DFT results

At the r2SCAN level, H substituting for O (site 1 of 6) in TaNbO5 in C2 (1 in 20) shows a lattice constant a of 12.92 Å, a b lattice parameter of 4.868 Å, a unit-cell parameter c of 5.539 Å, a doped-site bond distance d_avg, averaged over the 3 nearest neighbours of 2.157 Å and a relative change in volume per atom of 0.438 %.
According to PBEsol, TmNaS2O8 in P21/m, No. 11 has a lattice constant a of 4.675 Å, a b lattice parameter of 6.868 Å, a unit-cell parameter c of 9.671 Å, a density of 4.142 g/cm3, a nearest-neighbor distance averaged over all atoms of 1.613 Å and a conventional unit cell angle β of 97.37 °.
According to r2SCAN, Si5CGe4 in I-4, No. 82 has a lattice constant a of 8.344 Å, a unit-cell parameter c of 5.303 Å, a density of 3.985 g/cm3, a nearest-neighbor distance averaged over all atoms of 2.157 Å and an average Si nearest-neighbor distance of 2.030 Å.
According to r2SCAN, SnCuAg in F-43m, No. 216 has a lattice constant a of 6.125 Å.
According to PBEsol, As substituting for S in HfS2 in I41/amd (1 in 16) has a lattice constant a of 7.181 Å, a unit-cell parameter c of 10.28 Å, a doped-site bond distance d_avg, averaged over the 3 nearest neighbours of 2.682 Å and a relative change in volume per atom of -0.473 %.
At the r2SCAN level, LaAgO in P4/nmm shows a lattice constant a of 4.035 Å, a unit-cell parameter c of 7.860 Å, a density of 6.821 g/cm3, a nearest-neighbor distance averaged over all atoms of 2.587 Å and an average distance d_avg from La to the 4 nearest atoms of 2.363 Å.
According to r2SCAN, a Cr_Co center in PtCoF6 in P-31c, No. 163 (doped with 25% chromium) has a lattice constant a of 4.886 Å, a unit-cell parameter c of 9.183 Å, a doped-site bond distance d_avg, averaged over the 6 nearest neighbours of 1.914 Å and a relative change in volume per atom of 0.090 %.
According to r2SCAN, an In_Hf center in SnHfO4 in Pmn21, No. 31 (1 out of 4) has a lattice constant a of 3.217 Å, a b lattice parameter of 9.646 Å, a unit-cell parameter c of 4.815 Å, a doped-site bond distance d_avg, averaged over the 6 nearest neighbours of 2.158 Å and a relative change in volume per atom of 1.385 %.
According to r2SCAN, a Pd_Ir center (next to 4 Ir, 6 Ta and 2 W) in Ir4WTa3 in Pmmm, No. 47 (1 out of 16) has a lattice constant a of 3.890 Å, a b lattice parameter of 3.990 Å, a unit-cell parameter c of 8.044 Å, a doped-site bond distance d_avg, averaged over the 12 nearest neighbours of 2.816 Å and a relative change in volume per atom of 0.051 %.
According to HSE06, VBiZn2O6 in P-1, No. 2 has a lattice constant a of 5.782 Å, a b lattice parameter of 6.865 Å and a unit-cell parameter c of 6.950 Å. As measured, it has a = 5.729 Å (powder XRD, on the paper's own axes).
According to r2SCAN, Al3GaIn2Sb6 in P2, No. 3 has a lattice constant a of 6.301 Å, a b lattice parameter of 6.292 Å and a unit-cell parameter c of 9.936 Å.
According to r²SCAN+D3(BJ), a Sb_Ni center in nickel selenide in R-3m, No. 166 (1 out of 14) has a lattice constant a of 3.701 Å, a unit-cell parameter c of 18.36 Å, a doped-site bond distance d_avg, averaged over the 7 nearest neighbours of 2.673 Å and a relative change in volume per atom of 3.107 %.
According to r2SCAN, Te substituting for Se (3-fold site) in Na2TaVSe4 in P-6m2 (1 in 16) (remark: doubtful) has a lattice constant a of 3.553 Å, a unit-cell parameter c of 14.81 Å, a doped-site bond distance d_avg, averaged over the 3 nearest neighbours of 2.712 Å and a relative change in volume per atom of 3.059 %.
According to r2SCAN, a La_Sr center in Sr2N2I in P-1, No. 2 (1 out of 12) has a lattice constant a of 4.248 Å, a b lattice parameter of 6.968 Å, a unit-cell parameter c of 8.225 Å, a doped-site bond distance d_avg, averaged over the 5 nearest neighbours of 2.561 Å and a relative change in volume per atom of -0.573 %.
At the r2SCAN level, ZnCu2Au in Pmm2, No. 25 shows a lattice constant a of 2.784 Å, a b lattice parameter of 3.473 Å, a unit-cell parameter c of 5.604 Å, a density of 11.93 g/cm3, a nearest-neighbor distance averaged over all atoms of 2.568 Å and a shortest interatomic distance of 2.517 Å.
At the r2SCAN level, As substituting for Se in stannite Cu2CdGeSe4 in I-42m (1 in 16) shows a lattice constant a of 5.755 Å, a unit-cell parameter c of 11.14 Å, a doped-site bond distance d_avg, averaged over the 4 nearest neighbours of 2.419 Å and a relative change in volume per atom of -0.135 %.
According to r2SCAN, Al6Ru in Cmcm, No. 63 has a lattice constant a of 7.456 Å, a b lattice parameter of 6.509 Å and a unit-cell parameter c of 8.955 Å. Experimentally, Al6Ru (Cmcm) has a = 7.485, b = 6.557, c = 8.971 Å (295 K, powder X-ray diffraction, on the paper's own axes).
At the r2SCAN level, a Se_Cl center (next to 2 Cd) in CdK2Cl4 in C2/m, No. 12 (1 out of 16) shows a lattice constant a of 12.81 Å, a b lattice parameter of 4.049 Å, a unit-cell parameter c of 8.341 Å, a doped-site bond distance d_avg, averaged over the 2 nearest neighbours of 2.707 Å and a relative change in volume per atom of 0.815 %.
At the HSE06 level, a Ga_Al center (site 2 of 5) in Al5InP2Sb4 in Cm, No. 8 (doped with 10% gallium) shows a lattice constant a of 18.50 Å, a b lattice parameter of 4.236 Å, a unit-cell parameter c of 8.503 Å, a doped-site bond distance d_avg, averaged over the 4 nearest neighbours of 2.597 Å and a relative change in volume per atom of 0.012 %.
At the r2SCAN level, Na substituting for Zr in Hf3Zr3FeBi2 in P31m (1 in 9) shows a lattice constant a of 7.795 Å, a unit-cell parameter c of 3.748 Å, a doped-site bond distance d_avg, averaged over the 13 nearest neighbours of 3.336 Å and a relative change in volume per atom of 1.575 %.
At the PBEsol level, a Sn_Zr center in barium zirconate in I4/mcm, No. 140 (1 out of 8) shows a lattice constant a of 5.891 Å, a unit-cell parameter c of 8.359 Å, a doped-site bond distance d_avg, averaged over the 6 nearest neighbours of 2.079 Å and a relative change in volume per atom of -0.478 %.
At the r2SCAN level, pyrochlore lutetium titanate in Fd-3m, No. 227 shows a lattice constant a of 9.999 Å. Experiment gives Lu2Ti2O7 (Fd-3m) a = 10.024 Å (cubic pyrochlore, 0 K, powder X-ray diffraction).
According to PBEsol, Co2RbSe2 in I4/mmm, No. 139 has a lattice constant a of 3.814 Å, a unit-cell parameter c of 13.60 Å, a density of 6.065 g/cm3, a nearest-neighbor distance averaged over all atoms of 2.531 Å and an average distance d_avg from Rb to the 20 nearest atoms of 3.688 Å.
At the r2SCAN level, a P_N center (next to 1 Nb and 5 Ti) in Nb3Ti4C3N4 in I4mm, No. 107 (doped with 25% phosphorus) shows a lattice constant a of 3.123 Å, a unit-cell parameter c of 32.90 Å, a doped-site bond distance d_avg, averaged over the 6 nearest neighbours of 2.543 Å and a relative change in volume per atom of 10.78 %.
According to r2SCAN, a Sb_Se center in Pb2MgS2Se in P3m1, No. 156 (1 out of 4) has a lattice constant a of 4.098 Å, a unit-cell parameter c of 10.28 Å, a doped-site bond distance d_avg, averaged over the 6 nearest neighbours of 2.976 Å and a relative change in volume per atom of 1.474 %.
According to r2SCAN, BaYIn2 in P4/mmm has a lattice constant a of 3.982 Å and a unit-cell parameter c of 8.079 Å.
At the r2SCAN level, Rb2Po3 in Cc, No. 9 shows a lattice constant a of 8.749 Å, a b lattice parameter of 11.91 Å and a unit-cell parameter c of 8.553 Å.
At the r2SCAN level, InSc3Y2N6 in Pm, No. 6 shows a lattice constant a of 4.686 Å, a b lattice parameter of 4.688 Å and a unit-cell parameter c of 7.347 Å.
At the r2SCAN level, Hf substituting for Ta in TiTa2Ge3Si3 in C2 (25% Hf) shows a lattice constant a of 4.867 Å, a b lattice parameter of 8.467 Å, a unit-cell parameter c of 6.701 Å, a doped-site bond distance d_avg, averaged over the 10 nearest neighbours of 2.766 Å and a relative change in volume per atom of 1.697 %.
At the PBEsol level, a Zn_Fe center (next to 4 Fe and 4 Sn) in SnFe3 in Fm-3m, No. 225 (doped with 4.17% zinc) shows a lattice constant a of 5.952 Å, a doped-site bond distance d_avg, averaged over the 8 nearest neighbours of 2.632 Å and a relative change in volume per atom of 1.207 %.
At the r²SCAN+D3(BJ) level, Cl substituting for Te (site 5 of 7) in Bi2Sb4S2Te7 in P3m1 (1 in 21) (remark: doubtful: the cells may differ in a second way, such as a distortion that only some of them made, so their differences needn't come from the stated change) shows a lattice constant a of 4.256 Å, a unit-cell parameter c of 30.17 Å, a doped-site bond distance d_avg, averaged over the 6 nearest neighbours of 3.209 Å and a relative change in volume per atom of 0.463 %.
According to r2SCAN, a S_N center (site 1 of 2) in TiY5N6 in C2/m, No. 12 (1 out of 18) has a lattice constant a of 5.905 Å, a b lattice parameter of 10.24 Å, a unit-cell parameter c of 5.908 Å, a doped-site bond distance d_avg, averaged over the 6 nearest neighbours of 2.585 Å and a relative change in volume per atom of 3.199 %.